We ran r2SCAN meta-GGA on BaSrZnTeO6 (space group F-43m) and found that its theoretical lowest direct bandgap is 1.818 eV.
When CuNb2S6 (space group P-1) is calculated with vdW-DF-cx+U, the density of electronic states g(E) within roughly 0.4 eV on either side of the Fermi level is 0.336 states/eV per atom.
We ran LDA+U on Na3VO8 (space group I-42m) and found that its m_e* is 2.41 m_0.
When BTe (space group Fmm2) is calculated with PBEsol+D3(BJ), the atomic volume is 20 A^3/atom.
When TiHfSi2 (space group Pmc2_1) is calculated with r2SCAN meta-GGA, the electron-phonon resistivity at 300 K is 22 μΩ·cm.
When brownmillerite Sr2In2O5 (space group Ima2) (-1% uniaxial strain along [001]) is calculated with HSE06 hybrid DFT, the theoretical bandgap is 2.3 eV.
When SrNi2Sb2 (space group P-3m1) is calculated with r2SCAN meta-GGA, the density of electronic states g(E) within roughly 0.2 eV on either side of the Fermi level is 0.607 states/eV per atom.
We ran r2SCAN meta-GGA on HfSeH2 (space group R3m) (-0.75% (0001) biaxial strain) and found that its atomic volume is 12 A^3/atom.
When Ba2TeSe2S (space group P1) is calculated with SCAN (remark: doubtful: it includes the strain energy of another functional's geometry), the ΔH_f is -1.5 eV atom⁻¹.
We ran rev-vdW-DF2+U on ErFe2Si2 (space group I4/mmm) (-2% biaxial strain in the (001) plane) and found that its spin polarization P close to the Fermi level is -42.41 % and its maximum local spin moment is 2.976 Bohr magnetons.
When Li3SbSe3S (space group Cm) is calculated with PET-MAD-S 1.6 (machine-learned potential), the lowest optical phonon frequency at Γ (imaginary shown as negative) is 62.85 cm^-1.
We ran TM on Ag2CdI4 (space group P-42m) and found that its theoretical lowest direct bandgap is 1.872 eV.
When LaPdMnGe2 (space group I-4m2) (at 10 gigapascals) is calculated with BEEF-vdW, the atomic volume is 18 A^3/atom.
We ran r2SCAN meta-GGA on Ni6Cu2C (space group Fm-3m) (on the lattice of Ni6Zn2C) and found that its theoretical bandgap is 0.0 eV.
When iodine monobromide (space group P2_1/c) (at 4 gigapascals) is calculated with HSE06+D3(BJ), the atomic volume is 30 A^3/atom.
We ran r²SCAN+D3(BJ) on In2S2Se (space group R-3m) and found that its atomic volume is 23 A^3/atom.
We ran DFT (PBEsol) on BeZn3Te4 (space group R3m) and found that its ΔH_f is -0.4 eV atom⁻¹.
When MgNiO2 (space group I41/amd) is calculated with r2SCAN meta-GGA (remark: not the ground state), the maximum local spin moment is 1.689 Bohr magnetons.
When PtCu6Zn (space group P4/mmm) is calculated with HSE06 hybrid DFT, the theoretical bandgap is 0.0 eV.
We ran DFT (PBEsol) on Ba2CaS3 (space group P-3m1) and found that its ΔH_f is -2.1 eV atom⁻¹.
We ran HSE06 hybrid DFT on VFe3 (space group Pm-3m) (-0.5% uniaxial strain along [111]) (remark: doubtful) and found that its net magnetization is 1.2 Bohr magnetons per atom.
We ran rVV10 on LaH2I (space group P-3m1) ([11-20], [0001] shear strain component = +3.6%) and found that its theoretical lowest direct bandgap is 2.630 eV.
We ran r2SCAN meta-GGA on double perovskite Ba2ScNbO6 (space group Fm-3m) (remark: without LO-TO splitting) and found that its top zone-centre optical mode is 794 cm^-1.
We ran r2SCAN meta-GGA on Ag2SiSe3 (space group Cmc2_1) and found that its ρ_calc is 5.378 g/cm³, its mean nearest-neighbour distance is 2.381 angstrom, its lattice constant a is 12.16 angstrom, its b-axis lattice constant is 7.324 angstrom, its c is 6.665 angstrom and its avg. NN distance at the Ag site (4 neighbors) is 2.666 angstrom.
When Sr2TaNbO7 (space group Cm) is calculated with HSE06 hybrid DFT, the ΔH_f is -3.0 eV atom⁻¹.
We ran r2SCAN meta-GGA on Mg2Zn3S4Se (space group Imm2) and found that its ρ_calc is 3.505 g/cm³, its mean nearest-neighbour distance is 2.380 angstrom, its lattice constant a is 3.916 angstrom, its b-axis lattice constant is 3.927 angstrom, its c is 27.85 angstrom and its avg. NN distance at the Mg site (4 neighbors) is 2.461 angstrom.
When CsIrTe2 (space group R-3m) is calculated with DFT (PBEsol), the bulk modulus is 50 GPa.
When Mg2Y6Ga3Si (space group I4mm) (-0.8% (001) biaxial strain) is calculated with r2SCAN meta-GGA, the density of electronic states g(E) within roughly 0.4 eV on either side of the Fermi level is 0.593 states/eV per atom, the E(ε) − E(0) is 0.890 meV atom⁻¹ and the avg. in-plane stress (+ = tension) is -0.590 GPa.
We ran r²SCAN+rVV10 on LaCo2Si2 (space group I4/mmm) (in the LaOs2Si2 lattice) and found that its density of electronic states g(E) within roughly 0.2 eV on either side of the Fermi level is 0.651 states/eV per atom, its spin polarization P close to the Fermi level is 19.91 % and its maximum local spin moment is 0.928 Bohr magnetons.
When rock-salt GeSe (space group Fm-3m) is calculated with LAK, the atomic volume is 24 A^3/atom. As measured, GeSe (Pnma) has a volume of 22.91 Å³/atom (diffraction).
When CsCl-type AuMg is calculated with MACE-MPA-0 (machine-learned potential), the ΔH_f is -0.6 eV atom⁻¹.
We ran DFT (PBEsol) on HgAsP (space group P3m1) and found that its lowest optical phonon frequency at Γ (imaginary shown as negative) is 11.03 cm^-1.